Computed values

Zr6CuSi2 (space group P-62m, #189) | r2SCAN | crystallographic density Dx 6.273 g/cm^3 | average nearest-neighbour interatomic distance 2.773 Å | lattice parameter a 7.478 Å | c-axis lattice parameter 3.646 Å | ⟨dNN⟩ (Cu site, 6-fold coordination) 2.652 Å
ordered Ga0.2Al0.8N (space group I-4, #82), at p = 10 GPa | PBEsol | mean atomic volume 10 A^3/atom
RbLiS (space group P4/nmm, #129) | LDA | orientationally averaged effective hole mass (harmonic average) 0.983 m0
CaZrPt2Sn (space group I-4m2, #119) | HSE06 | wavenumber of the lowest-lying optical phonon at the Brillouin zone centre (negative if imaginary) 79.59 cm-1
A15 Ti3Ir (space group Pm-3n), +1.2% biaxial strain in the (001) plane | PBEsol | mean atomic volume 15 A^3/atom [observed: unstrained Ti3Ir (Pm-3n): volume = 15.64 Å³/atom (diffraction)]
CsMg4P2As (space group P4/mmm, #123) | PET-MAD-S 1.6 (machine-learned potential) | mean atomic volume 26 A^3/atom
RbInO2 (space group R-3m) | PET-OMAD-S (machine-learned potential) | isotropic shear modulus μ (Hill approximation) 47.84 GPa | Hill-averaged Young's modulus 122.3 GPa | second-order elastic constant C11 172.6 GPa | second-order elastic constant C12 67.71 GPa | second-order elastic constant C13 45.51 GPa | second-order elastic constant C33 165.0 GPa
zirconium monogermanide (space group P6_3/mmc, #194) | TM | formation energy -0.9 eV atom⁻¹
Pb4MgS5 (space group R-3m, #166) | MACE-MPA-0 (machine-learned potential) (remark: without LO-TO splitting) | ω_max(Γ) 277 cm-1
Al2Ge4O11 (space group P-1, #2) | SevenNet-l3i5+D3(BJ) (machine-learned potential) | isotropic shear modulus μ (Hill approximation) 30.19 GPa | Hill-averaged Young's modulus 74.15 GPa | Poisson's ratio (Hill) 0.228
LuWO4 (space group P2/c, #13), ε_biax = +2.4% in the (010) plane | r2SCAN | lattice parameter a 5.170 Å | lattice parameter b 5.346 Å | c-axis lattice parameter 5.265 Å | crystallographic density Dx 9.741 g/cm^3 | average nearest-neighbour interatomic distance 1.967 Å | shortest Lu–neighbor distance in the first coordination shell 2.260 Å
γ-iron disilicide, ε_biax = +1% in the (111) plane | PBEsol | density of states within about 0.2 eV of the Fermi energy 0.871 states/eV per atom | ⟨vF⟩ 4.022 10⁵ m/s | strain energy per atom 1.562 meV atom⁻¹ | mean in-plane normal stress in the tension-positive convention 2.032 GPa
CoBi2O6 (space group P-31m) | r2SCAN | mean atomic volume 13 A^3/atom
NiAs-type magnesium telluride (space group P6_3/mmc, #194), ε_biax = +1.5% in the (11-20) plane | TASK | theoretical minimum direct band gap 4.168 eV [observed: unstrained MgTe (F-43m): band gap = 3.6 eV]
Mg3Hf2TiIr3Al3 (space group Imm2, #44) | PBEsol | isotropic shear modulus μ (Hill approximation) 70.90 GPa | Hill-averaged Young's modulus 184.7 GPa | highest zone-center phonon frequency of the computed cell 385.4 cm-1 | energy of mixing ΔE_mix (reference states: MgTiIrAl and MgHfIrAl, both in space group F-43m) 1.179 meV atom⁻¹ | Poisson's ratio (Hill) 0.302 | polycrystalline P-wave velocity 5.003 km s⁻¹
Cs5AgI4 (space group I4/mmm, #139) | r2SCAN+D4 (remark: doubtful: differences from other cells or methods may come from unequal k-meshes, smearings or other settings) | average ε∞ 2.990
Sc2InN (space group P6_3/mmc, #194), using the Y2InN cell parameters | LDA | density of states within about 0.2 eV of the Fermi energy 0.721 states/eV per atom
CdAlSbS (space group R3m, #160) | optB86b-vdW | theoretical minimum direct band gap 0.203 eV
Lu2ScInO (space group P4/mmm, #123), using the Y2ScInO cell parameters | PBEsol (remark: without LO-TO splitting) | ω_max(Γ) 416 cm-1
Sr2YS3 (space group P-3m1), on the lattice of Ca2YS3 | r2SCAN | average nearest-neighbour interatomic distance 2.785 Å | ⟨dNN⟩ (Sr site, 6-fold coordination) 2.856 Å
SrWO3 (space group Pm-3m) | HSE06 | density of states within about 0.4 eV of the Fermi energy 0.273 states/eV per atom | highest zone-center phonon frequency of the computed cell 690.9 cm-1
FrCs3At4 (space group Im-3m, #229) | HSE06 | average electron effective mass 0.24 m0
tetragonal SrCuO2, ε_biax = +1.6% in the (001) plane | LDA | mean atomic volume 13 A^3/atom
BeCd2ZnSe4 (space group R3m) | PBEsol | second-order elastic constant C13 40.63 GPa | second-order elastic constant C33 118.6 GPa | second-order elastic constant C44 17.44 GPa | Poisson's ratio (Hill) 0.341 | polycrystalline P-wave velocity 3.990 km s⁻¹ | transverse wave speed cT in a polycrystalline solid 1.959 km s⁻¹
CoCu2In (space group P4/mmm, #123) | MACE-MPA-0 (machine-learned potential) | bulk modulus B0 120 GPa
Mg3CdO4 (space group P-6m2), on the lattice of Mg3ZnO4 | rSCAN | theoretical minimum direct band gap 2.147 eV
La2ZnNiSb2 (space group P-6m2, #187) | PBEsol+DMFT | highest long-lived on-site d-electron moment in the paramagnetic (PM) phase 0.091 Bohr magnetons | maximum equal-time d-shell moment 0.972 Bohr magnetons | QP mass enhancement 1.118
AlBN2 (space group R3m, #160), at p = 3 GPa | SCAN0 | theoretical electronic band gap 5.6 eV
ordered Ti3In0.5Ga0.5N (space group Fm-3m, #225) | HSE06 | mean atomic volume 14 A^3/atom
BaSrHgSb2 (space group Cmc2_1, #36) | PBEsol (remark: doubtful: the gap is so narrow that the bands may be crossed or inverted) | theoretical electronic band gap 0.1 eV
La3CuSnSe7 (space group P6_3, #173) | HSE06 | theoretical minimum direct band gap 2.311 eV
ordered Rb0.5Li0.5HI2 (space group I222, #23) | HISS | wavenumber of the lowest-lying optical phonon at the Brillouin zone centre (negative if imaginary) -343.2 cm-1